DFT results

At the DFT-PBE level, Li₂CuAs (space group F4̄3m) shows a net magnetic moment of 0.00 μB per atom. According to r²SCAN+U, Cs₃NiO₂(CO₃) (space group P1̄) has a formation energy of -1.64 eV per atom. At the PBE0 level, cubic YbF₂ (treated as non-magnetic) shows a calculated least direct gap of 2.73 eV and a density of 7.91 g/cm³. As measured, YbF2 (cubic, Fm-3m) has a density of 7.985 g/cm³. According to DFT-r2SCAN, BeH(BH₄) (space group I2₁2₁2₁) has a net magnetic moment of 0.00 μB per atom. According to DFT-r2SCAN, Li3N-type Na₃N has a volume of 19.9 Å³ per atom. As measured, Na3N (Pm-3m) has a volume of 26.37 Å³/atom (293 K, diffraction). At the HSEsol level, RbAuSe₂ (space group C2/c) shows a net magnetic moment of 0.00 μB per atom. According to vdW-DF-cx, Mg(ClO4)2 (space group P-3) has an exfoliation energy of 11.3 meV/Å². According to DFT-HSE06, MnSe (space group P3̄m1) has a calculated least direct gap of 2.74 eV. Measurements on MnSe (F-43m) find a band gap of 3.4 eV (film). According to r²SCAN+U, Li₂CaTiO₄ (space group I4̄2m) has a density of 3.09 g/cm³ and an energy above competing phases of 33 meV/atom. According to DFT-HSE06, Tl₂InGaSe₄ (space group I4̄2m) has a calculated least direct gap of 1.04 eV. At the RPBE level, Sc₂NbC₂ (space group P3̄m1) (compare: elements) shows a volume in RPBE of 14.88 Å³ per atom and a formation energy in RPBE of -0.576 eV per atom. At the DFT-r2SCAN level, Cs₂Mg₃SiAs₄ (space group C222) shows a formation energy of -0.72 eV per atom.